Compound; Symmetry; Case; Method; Remark; Result; lab value
NbMo8; I4/mmm, tetragonal; -; r²SCAN; -; density of states within about 0.2 eV of the Fermi level 0.500 states/eV per atom; -
VW3S3Se5; P3m1, trigonal; -; rev-vdW-DF2; -; formation energy -0.7 eV/atom; -
Fe3Co2Al3; R3m; -; MACE-MPA-0 (machine-learned potential); -; "shear modulus (Hill average) 102.4 GPa; Young's modulus (Hill average) 258.1 GPa; elastic constant C11 341.6 GPa; elastic constant C12 112.7 GPa; elastic constant C13 86.90 GPa; elastic constant C33 358.0 GPa"; -
HgPbMg2Te4; C2/m; -; PET-OMat-S (machine-learned potential); -; formation energy -0.5 eV/atom; -
orthorhombic CaZrO3; -; -; TASK; -; calculated smallest direct gap 5.245 eV; -
Ge4Se3Te; Pm, monoclinic; -0.8% uniaxial strain along [010]; rSCAN; -; mean electron effective mass 0.28 m_e; -
PdGa; Pnma, orthorhombic; -; r²SCAN; doubtful: it relaxed to a cell whose proportions differ from the given one's by over 8%; volume 16 Å³/atom; PdGa (P213): volume 14.68 Å³/atom (295 K, diffraction)
α-oxygen (O); -; -4.5% biaxial strain in the (100) plane, other dimensions held; rVV10; doubtful: the cells may differ in a second way, such as a distortion that only some of them made, so their differences needn't come from the stated change; "hole mass (harmonic mean over directions) 3.307 m_e; energy relative to the unstrained cell 6.605 meV/atom; mean in-plane stress, positive in tension -0.865 GPa"; -
La4Y2Si3Se3; C2/m; -; r²SCAN+SOC; -; volume 28 Å³/atom; -
CdO; P63mc, hexagonal; -; SCAN; -; volume 16 Å³/atom; CdO (Fm-3m): volume 12.95 Å³/atom (diffraction)
GaAl3P2As2; C2, monoclinic; -; DD-RSH-CAM; -; calculated band gap 2.0 eV; -
wurtzite MgTe; -; +1.8% shear strain between [1-100] and [11-20]; DFT-LDA; -; hole mass (harmonic mean over directions) 0.405 m_e; -
B2 SnTe; -; -; PET-MAD-S 1.6 (machine-learned potential); -; volume 29 Å³/atom; SnTe (Fm-3m): volume 31.55 Å³/atom (diffraction)
Y5Ga3N8; C222; -; GGA-PBEsol; -; "hole mass (harmonic mean over directions) 0.425 m_e; median energy of the optical transitions 4.649 eV"; -
C20H18; C2; +1.2% biaxial strain in the (001) plane; r²SCAN+rVV10; -; "hole mass (harmonic mean over directions) 2.969 m_e; energy relative to the unstrained cell 0.018 meV/atom; mean in-plane stress, positive in tension 0.090 GPa"; -
RbLiGeF6; P312, trigonal; +1% biaxial strain in the (11-20) plane; HSE; -; "onset of strong absorption (10 per μm) 9.483 eV; reflectance at 589 nm 2.054 %; refractive index at 589 nm 1.335; extinction coefficient at 589 nm 0.000; refractive index at 193 nm 1.387; extinction coefficient at 193 nm 0.000"; -
Sn2Cd3Se3Te2; R3m, rhombohedral; -; GGA-PBEsol; -; formation energy -0.3 eV/atom; -
TiNbCo4Ag2; P-4m2; -; TM; -; calculated band gap 0.0 eV; -
V2FeIr3; Cmmm; -; PET-OMat-S (machine-learned potential); without LO-TO splitting; highest zone-center phonon frequency 250 cm-1; -
Cs2Cu2SnTe4; C222, orthorhombic; -; rSCAN; doubtful: the gap is so narrow that the bands may be inverted; hole mass (harmonic mean over directions) 0.413 m_e; -
CuAg4Zn4; I4/mmm, tetragonal; -; GGA-PBEsol; -; lowest optical phonon at the zone centre (negative if imaginary) 74.97 cm⁻¹; -
RhCo3Ni2Ga6; I4/mmm, tetragonal; -3% biaxial strain in the (110) plane; HSE; -; calculated band gap 0.0 eV; -
InGa3N2As2; Cmm2, orthorhombic; -; PET-OMAD-S (machine-learned potential); without LO-TO splitting; highest zone-center phonon frequency 472 cm-1; -
η-phase (Nb3Ni2Si); -; -; GGA-PBE; -; formation energy -0.4 eV/atom; -